Computed values

[r2SCAN] HfIr7 (Fm-3m): volume = 14.8 Å³ per atom
[PBEsol] LaSnHfAs3 (P2_1/m): volume = 22.9 Å³ per atom
[r2SCAN] Ru4NiCu3Al8 (Amm2), +1% biaxial strain in the (010) plane: volume = 13.1 Å³ per atom
[Stillinger-Weber (force field)] Cd5Hg2Te7 (R3m), (0001) plane strained biaxially by +3%: volume = 35.1 Å³ per atom
[PBEsol] ScCoAlGa (Cmc2_1): volume = 15.2 Å³ per atom
[HSE06] BaRh3Zn2 (P6/mmm), (0001) plane strained biaxially by -2.4%: volume = 17.6 Å³ per atom
[PBEsol] rock-salt TaC: volume = 11.0 Å³ per atom; vs measured: volume = 11.04 Å³/atom (diffraction)
[HSE06] Sr3Sc2O5Te (P4/mmm): volume = 17.4 Å³ per atom
[r2SCAN] Ca6HfS8 (Fm-3m): volume = 24.1 Å³ per atom
[r2SCAN] TaAg2 (Immm): volume = 17.1 Å³ per atom
[PBEsol+D3(BJ)] MgHg3S2Se2 (R3m): volume = 26.0 Å³ per atom
[PET-MAD-S 1.6 (machine-learned potential)] LaY5As6 (C2/m), (010) plane strained biaxially by -1%: volume = 25.1 Å³ per atom
[PBEsol] SmSF (R-3m): volume = 19.8 Å³ per atom; vs measured: SmSF (P4/nmm): volume = 17.29 Å³/atom (diffraction)
[MACE-MPA-0 (machine-learned potential)] ScIrCo2 (P4/mmm): volume = 13.8 Å³ per atom
[AM05] TlAlW2O8 (P-3m1): volume = 17.0 Å³ per atom
[WC] SrSnSe2 (Pmc21): volume = 28.7 Å³ per atom
[PET-OMat-S (machine-learned potential)] Nb2WCo4Cu (Pmmm): volume = 13.1 Å³ per atom
[PET-OMAD-S (machine-learned potential)] Ge5SnSe4Te2 (Pmm2): volume = 23.7 Å³ per atom
[MEAM (force field)] CoPt3 (Pm-3m), +0.5% uniaxial strain along [001]: volume = 14.4 Å³ per atom; vs measured: unstrained CoPt3 (Pm-3m): volume = 14.06 Å³/atom (diffraction)
[r2SCAN] UCo3 (R-3m), (0001) plane strained biaxially by +4.5%: volume = 13.6 Å³ per atom
[MACE-MPA-0 (machine-learned potential)] SiGe (P6_3mc): volume = 21.8 Å³ per atom
[PBEsol] Ga2SiO5 (Pnma), at p = 6 GPa: volume = 10.9 Å³ per atom
[rVV10] Ti2VMoSe8 (Cm): volume = 21.9 Å³ per atom
[CHGNet 0.3.0 (machine-learned potential)] KCNS (Pbcm): volume = 22.5 Å³ per atom; vs measured: volume = 20.93 Å³/atom (diffraction)
[MACE-MPA-0 (machine-learned potential)] CsAlSe2 (Immm), at p = 8 GPa: volume = 26.5 Å³ per atom
[PET-MAD-S 1.6 (machine-learned potential)] YSi2 (Fm-3m): volume = 24.2 Å³ per atom; vs measured: YSi2 (P6/mmm): volume = 17.71 Å³/atom (diffraction)
[PBEsol] MnNi4Au (P-1) (remark: not the ground state): volume = 11.8 Å³ per atom
[r2SCAN+D3(BJ)] BiPTe3 (R3m): volume = 30.0 Å³ per atom
[r2SCAN] KNp2S6 (Immm): volume = 25.1 Å³ per atom
[r2SCAN] LaTaO4 (I4_1/a): volume = 14.1 Å³ per atom; vs measured: LaTaO4 (Cmc21): volume = 13.72 Å³/atom (diffraction)
[r2SCAN] hexagonal SrNiO3 (P6_3/mmc), at p = 3 GPa: volume = 11.6 Å³ per atom
[PET-OMAD-S (machine-learned potential)] Nb2Mo5 (C2/m), (001) plane strained biaxially by +3%: volume = 16.4 Å³ per atom